Calculated properties

| Crystal | Space group | Case | Functional | Remark | Result | experiment |
|---|---|---|---|---|---|---|
| rock-salt lithium chloride | Fm-3m | ε_biax = +2% in the (001) plane | r²SCAN+D3(BJ) | doubtful; without LO-TO splitting | ω_max(Γ) 212 1/cm | LiCl (Fm-3m): highest zone-centre phonon = 201 cm⁻¹ (film, far-infrared transmission) |
| Ag4CuAl5 | P-6m2 | - | EAM (force field) | doubtful: it relaxed to a cell whose proportions differ from the given one's by over 8% | V/N 16.3 Å³/atom | - |
| CoAg | P-6m2 | - | GGA-PBEsol | - | total magnetic moment per atom 0.84 μB/atom | - |
| YCuOS | Pmm2 | +0.8% biaxial strain in the (001) plane | GGA-PBEsol | - | wavenumber of the lowest-lying optical phonon at the Brillouin zone centre (negative if imaginary) 85.57 1/cm | - |
| Mn2CuAl | Pmmm | [010], [100] shear strain component = +2.25% | GGA-PBEsol | - | total magnetic moment per atom 1.36 μB/atom | - |
| Ba2OTe | R-3m | ε_biax = +0.75% in the (11-20) plane | HSE06@PBE | - | theoretical energy gap 1.65 eV | unstrained Ba2OTe (P4/nmm): optical gap = 3.0 eV (approximate value) |
| rutile titanium(IV) oxide | P42/mnm | ε_biax = +1% in the (001) plane | Buckingham (force field) | - | V/N 10.3 Å³/atom | unstrained TiO2 (P42/mnm): volume = 10.38 Å³/atom (diffraction) |
| Al3PAs2 | Cmc21 | under uniaxial strain of +3% in the [010] direction | GGA-PBEsol | - | hole eff. mass (directional harmonic avg.) 0.331 m_0; strain-induced change in total energy 6.756 meV atom⁻¹; longitudinal stress in uniaxial tension (+) or compression (−) 3.308 GPa | - |
| Mn2HfTiO6 | R3 | - | GGA-PBEsol | - | calculated density 6.439 g/cm3; mean nearest-neighbor separation 1.981 angstrom; unit-cell parameter a 5.219 angstrom; lattice parameter c 14.18 angstrom; average nearest-neighbor distance at the 6-coordinate Hf site 2.079 angstrom | - |
| tetragonal strontium titanium trioxide | - | - | GGA-PBE | - | formation enthalpy -3.15 eV per atom | SrTiO3 (Pm-3m): formation enthalpy = -398.9 kcal/mol |
| Ga2NI | P3m1 | - | LDA | - | DOS near EF (about ±0.4 eV) 0.300 states/eV per atom | - |
| Fe2Mo | P63/mmc | +1% biaxial strain in the (10-10) plane | GGA-PBEsol | doubtful | total magnetic moment per atom 0.41 μB/atom | - |
| HfZrTi2Si4 | Pmmm | under 5 GPa pressure | r²SCAN | - | theoretical energy gap 0.00 eV | - |
| Re | P63/mmc | +2% uniaxial strain along [0001] | GGA-PBE | - | average lateral strain -0.471 % | - |
| B2 MnAu | Pm-3m | ε_biax = -1.5% in the (111) plane | GGA-PBEsol | - | DOS near EF (about ±0.4 eV) 0.582 states/eV per atom; maximum atom-resolved spin moment 3.785 μB | unstrained MnAu (distorted CsCl type, P4/mmm): ordered moment = 3.5 μB (for Mn) |
| HfV4S5Se5 | P3m1 | at 1 GPa | rSCAN | - | total magnetic moment per atom 0.28 μB/atom | - |